Computed values

With DFT (PBEsol), we obtain for Ba2Cu2Cd2S5 (C2/m) a volume of 22.1 Å³/atom. Calculations on Na2InGaS4 (I-42m) with DFT (PBEsol) yield a volume of 24.7 Å³/atom. Calculations on ordered Si<sub>0.5</sub>Ge<sub>0.5</sub>C (P-4m2, #115) with PET-OMAD-S (machine-learned potential) yield a volume of 11.1 Å³/atom. With PET-OMat-S+D3(BJ) (machine-learned potential), we obtain for ordered In<sub>0.75</sub>Al<sub>0.25</sub>As (R3m, #160) a volume of 27.0 Å³/atom. Calculations on platinum (+0.5% biaxial strain in the (110) plane) with hybrid DFT (HSE06) yield a volume of 15.2 Å³/atom. As measured, unstrained Pt (Fm-3m) has a volume of 15.09 Å³/atom (diffraction). With hybrid DFT (HSE06), we obtain for Pb<sub>3</sub>SeO<sub>4</sub>I<sub>2</sub> (Amm2, #38) a volume of 22.2 Å³/atom. Calculations on TaNbFe (Imma) with DFT (PBEsol) yield a volume of 15.2 Å³/atom. With PBEsol+D3, we obtain for Cs<sub>4</sub>Cu<sub>4</sub>Te<sub>3</sub>Se (Cm, #8) (-1.5% uniaxial strain along [100]) a volume of 37.5 Å³/atom. Calculations on TiSi<sub>2</sub>C<sub>3</sub> (Imm2, #44) with hybrid DFT (HSE06) yield a volume of 11.2 Å³/atom. With rev-vdW-DF2, we obtain for aluminum monoselenide (R3m, #160) a volume of 25.1 Å³/atom. With DFT (PBEsol), we obtain for cubic manganese hexafluorozirconate a volume of 17.3 Å³/atom. Calculations on Sr<sub>2</sub>FeAuP<sub>2</sub> (P-6m2, #187) with WC (remark: not the ground state) yield a volume of 21.7 Å³/atom. Calculations on DyYV2O8 (I-4m2) with SOGGA yield a volume of 13.1 Å³/atom. With HISS, we obtain for Co<sub>3</sub>Si (Pm-3m, #221) a volume of 11.6 Å³/atom. Calculations on WC-type ZrSe with BEEF-vdW yield a volume of 20.4 Å³/atom. Calculations on GaAl3As3Sb (Amm2) with MACE-MPA-0 (machine-learned potential) yield a volume of 24.9 Å³/atom.